{"formula": "Ni₂FeMn", "sg": "P4/mmm", "case": "-3% equibiaxial strain in (001)", "xc": "GGA-PBE", "net moment [μB per atom]": 0.00}
{"formula": "In2S3", "sg": "R-3c", "xc": "DFT-LDA", "density [g/cm³]": 5.038, "mean distance to the nearest neighbour [Å]": 2.538, "lattice constant a [Å]": 6.527, "lattice constant c [Å]": 17.47, "shortest distance from In to another atom [Å]": 2.538, "experimental value": "a = 6.561, c = 17.57 Å (diffraction); In2S3 (β, I41/amd): density = 4.63 g/cm³ (300 K)"}
{"formula": "PbO", "case": "2D slab", "xc": "DFT-LDA", "ionization potential [eV]": 5.00}
{"formula": "Sn₃ZrS₈", "sg": "R-3m", "case": "ε_[0001] = +1.6%, uniaxial", "xc": "PET-OMat-S (machine-learned potential)", "volume [Å³ per atom]": 24.6}
{"formula": "2H-MoTe₂", "case": "+3% equibiaxial strain in (0001)", "xc": "rev-vdW-DF2", "lowest optical phonon at the zone centre (negative if imaginary) [cm⁻¹]": 24.90}
{"formula": "ZnBaO₂", "sg": "P3₁21", "xc": "MACE-MPA-0 (machine-learned potential)", "volume [Å³ per atom]": 17.6, "experimental value": "volume = 16.84 Å³/atom (diffraction)"}
{"formula": "1T-HfSe2", "sg": "P-3m1", "case": "+1.6% uniaxial strain along [11-20], other dimensions held", "xc": "DFT-LDA", "energy relative to the unstrained cell [meV/atom]": 2.108, "uniaxial stress, positive in tension [GPa]": 1.941}
{"formula": "Heusler Pd₂MnGe", "xc": "TPSS", "calculated band gap [eV]": 0.00}
{"formula": "FeNi2O4", "sg": "Fd-3m", "xc": "GGA-PBE", "remark": "doubtful", "density of states within about 0.4 eV of the Fermi level [states/eV per atom]": 0.810}
{"formula": "Ti₂BiLaO₆", "sg": "P4/mmm", "case": "under an applied pressure of 12 GPa", "xc": "PET-OMat-S (machine-learned potential)", "volume [Å³ per atom]": 11.8}
{"formula": "Al₃Y₂BN₆", "sg": "Cm", "xc": "r2SCAN meta-GGA", "mean distance from the Y site to its 4 nearest neighbours [Å]": 2.246}
{"formula": "PbSi3C4", "sg": "P3m1", "case": "-0.75% uniaxial strain along [11-20]", "xc": "MACE-MPA-0 (machine-learned potential)", "lowest optical phonon at the zone centre (negative if imaginary) [cm⁻¹]": 91.41}
{"formula": "gamma-BeLi₂SiO₄", "xc": "GGA-PBEsol", "lattice constant a [Å]": 6.859, "lattice constant b [Å]": 6.921, "lattice constant c [Å]": 6.115, "density [g/cm³]": 2.631, "mean distance to the nearest neighbour [Å]": 1.710, "shortest distance from Si to its first shell of neighbours [Å]": 1.636, "experimental value": "BeLi2SiO4 (liberite, Pc): density = 2.69 g/cm³"}
{"formula": "SnSi₇C₈", "sg": "Pm", "case": "+0.75% equibiaxial strain in (001)", "xc": "GGA-PBE", "volume [Å³ per atom]": 11.3}
{"formula": "Ta₄B₃", "sg": "R3m", "xc": "GGA-PBE", "density [g/cm³]": 13.43, "mean distance to the nearest neighbour [Å]": 2.254, "lattice constant a [Å]": 3.264, "lattice constant c [Å]": 30.41, "mean distance from the B site to its 6 nearest neighbours [Å]": 2.278}
{"formula": "W2O3Se3", "sg": "Cmm2", "xc": "r2SCAN+D3(BJ)-ATM", "calculated band gap [eV]": 0.00}
{"formula": "half-Heusler LuNiBi", "sg": "F-43m", "case": "-0.5% biaxial strain in the (001) plane", "xc": "MACE-MPA-0+D3(BJ) (machine-learned potential)", "remark": "without LO-TO splitting", "top optical phonon [cm⁻¹]": 171}
{"formula": "Ru₇Nb₅AlTi", "sg": "Amm2", "case": "uniaxial [010] strain of +3%, laterally clamped", "xc": "GGA-PBE", "energy relative to the unstrained cell [meV/atom]": 14.25, "uniaxial stress, positive in tension [GPa]": 9.255}
{"formula": "1T'-TaTe2", "sg": "C2/m", "case": "-1.5% biaxial strain in the (001) plane", "xc": "DFT-LDA", "density of states within about 0.2 eV of the Fermi level [states/eV per atom]": 0.364}
{"formula": "ZrBaO₃", "sg": "I4/mcm", "xc": "GGA-PBEsol", "remark": "doubtful", "hole mass (harmonic mean over directions) [m_e]": 1.218}
{"formula": "Si₂GeSn", "sg": "P-4m2", "case": "-0.5% equibiaxial strain in (110)", "xc": "HSE06 hybrid DFT", "calculated band gap [eV]": 0.79}
{"formula": "Y₂InGaN₄", "sg": "P2/m", "xc": "GGA-PBEsol", "elastic Debye temperature [K]": 442.6}
{"formula": "BiSbSe₂Te", "case": "2D slab", "xc": "DFT-LDA", "ionization potential [eV]": 5.65}
{"formula": "Ga2SeS", "sg": "P-6m2", "xc": "PBE+D3(BJ)", "calculated band gap [eV]": 0.99}